Computed values

Task: estimate the DFT-LDA result for cubic Ba2O6PdTi (#225).
Answer: calculated band gap 0.67 eV

Q: What does LDA (VWN) give for tetragonal B2Co2Nb (#139)?
A: The calculated band gap is 0.00 eV.

Task: estimate the r²SCAN result for Na3CuAgAuC6 (Cm).
Answer: calculated band gap 1.15 eV

Task: estimate the r²SCAN result for tetragonal AuCuI2 (#115).
Answer: calculated band gap 0.64 eV

Task: estimate the HISS result for AlB2-type manganese diboride (#191).
Answer: calculated band gap 0.00 eV
As measured, MnB2 (P6/mmm) has a band gap of 0 eV (a metal, no gap).

Task: estimate the r2SCAN+D3(BJ) result for monoclinic Ba2Bi2O2Se3 (#12).
Answer: calculated band gap 1.68 eV

Task: estimate the r2SCAN+D4 result for Cu2HgSiSTe2Se (Cm) (+2.4% shear strain between [001] and [010]).
Answer: calculated band gap 0.27 eV

Task: estimate the rSCAN result for zinc-blende boron monophosphide.
Answer: calculated band gap 1.43 eV
When it is measured, the band gap is 2.0 eV (300 K).

Task: estimate the HSE result for orthorhombic BaCu2GeSe4 (#23) ((001) in-plane biaxial strain of +0.75%).
Answer: calculated band gap 1.30 eV
In experiments on unstrained BaCu2GeSe4 (trigonal, P31), the band gap is 1.88 eV (single crystal).

Task: estimate the HSEsol result for orthorhombic ordered V2Te0.5Se0.5 (#74).
Answer: calculated band gap 0.00 eV

Q: What does DFT-LDA give for GaBAs2 (R3m) (-0.5% biaxial strain in the (10-10) plane)?
A: The calculated band gap is 0.37 eV.

Q: What does r²SCAN give for W4MoC5 (P-6m2)?
A: The calculated band gap is 0.00 eV.

Q: What does mBJ give for monoclinic C2N2NiSSe (#8)?
A: The calculated band gap is 2.18 eV.

Q: What does GW (G0W0@r2SCAN) give for hexagonal LiSbSr (#187) (with the lattice vectors of SrLiBi)?
A: The calculated band gap is 1.13 eV.

Task: estimate the HSE result for L12 FePd3 (#221).
Answer: calculated band gap 0.00 eV
In the lab, it shows a band gap of 0 eV (a metal, no gap).

Task: estimate the HSE result for orthorhombic ordered Mg0.6Cd0.4O (#71).
Answer: calculated band gap 2.81 eV

Task: estimate the GGA-PBEsol result for rhombohedral H4SY2 (#166).
Answer: calculated band gap 0.80 eV

Q: What does HISS+SOC give for ZnGeO3 (C2/c)?
A: The calculated band gap is 4.91 eV.

Task: estimate the vdW-DF-cx result for tetragonal ordered Ca0.25Sr0.75S (#123).
Answer: calculated band gap 2.41 eV

Task: estimate the HSE result for hexagonal CdRbSb (#194) (with the lattice vectors of CsCdSb).
Answer: calculated band gap 0.48 eV

Q: What does HSE03+SOC give for ZrSi2-type hafnium digermanide?
A: The calculated band gap is 0.00 eV.
When HfGe2 (Cmcm) is measured, the band gap is 0 eV (a metal, no gap).

Q: What does HSE give for monoclinic AgCu3Fr2Rb2Te4 (#8)?
A: The calculated band gap is 1.23 eV.

Q: What does HSE give for monoclinic AgBaBiTe3 (#11)?
A: The calculated band gap is 1.26 eV.

Q: What does HSE give for InSbF6 (C2/m) (+1.5% shear strain between [100] and [010]) (remark: doubtful: the cells may differ in a second way, such as a distortion that only some of them made, so their differences needn't come from the stated change)?
A: The calculated band gap is 4.33 eV.

Task: estimate the HSE result for trigonal zinc monosulfide (ZnS) (#156) (+2% biaxial strain parallel to (11-20), zero out-of-plane strain).
Answer: calculated band gap 3.18 eV
As measured, unstrained ZnS (β, F-43m) has a band gap of 3.6 eV (0 K).

Q: What does r2SCAN+D3(BJ) give for trigonal ordered Mg0.25Hg0.375Zn0.375S (#156)?
A: The calculated band gap is 0.82 eV.

Task: estimate the HSE12 result for NOCl (P21/c) (at 2 GPa).
Answer: calculated band gap 3.12 eV

Task: estimate the evGW@r2SCAN result for β-silver aluminium oxide (uniaxial strain ε = +3% along [001]).
Answer: calculated band gap 3.13 eV
When AgAlO2 (Pna21) is measured, the optical gap is 2.95 eV (at an unstated temperature, on a powder).

Task: estimate the GGA-PBEsol result for hexagonal Ag5La (#191).
Answer: calculated band gap 0.00 eV

Q: What does WC give for orthorhombic Al3As5B2 (#44)?
A: The calculated band gap is 0.58 eV.

Q: What does TASK give for hexagonal Al2GaN3 (#186) (P = 8 GPa)?
A: The calculated band gap is 4.95 eV.
As measured, Al2GaN3 (alloy, P63mc) has a band gap of 4.87 eV (film, optical transmittance and reflectance).

Task: estimate the DD-r2SCANH+SOC result for tetragonal O8SbV2Y (#119).
Answer: calculated band gap 3.79 eV